C7H9N (C2/c): calculated and measured properties

### Volume
| source | value | notes |
|---|---|---|
| experiment | 9.41 Å³/atom | 150 K, diffraction |
| r²SCAN+rVV10 | 8.62 Å³/atom | calculated |
| PET-MAD-S 1.6+D3(BJ) (machine-learned potential) | 8.84 Å³/atom | calculated |